Within DFT-PBEsol, Os4Si3Ge [R3] is found to have a bulk modulus of 226 GPa. In the lab, undoped CsPbCl2Br (alloy, Pnma) shows a band gap of 2.88 eV. A substitutional Au impurity at the Pb site (Au_Pb) in CsPbCl2Br [Cmmm] (1/6 substitution) was studied in r²SCAN+rVV10, where its computed largest energy gap near the Fermi level equals 2.028 eV and its computed highest occupied to lowest unoccupied eigenvalue gap equals 0.000 eV. Within r²SCAN+SOC, Ti4GeN3 [P63/mmc] is found to have an electronic density of states near the Fermi level (within about 0.4 eV) of 0.455 states/eV per atom. Within vdW-DF3-opt2, Ga3Al2N2Sb3 [Cm] is found to have an electronic density of states near the Fermi level (within about 0.2 eV) of 0.104 states/eV per atom.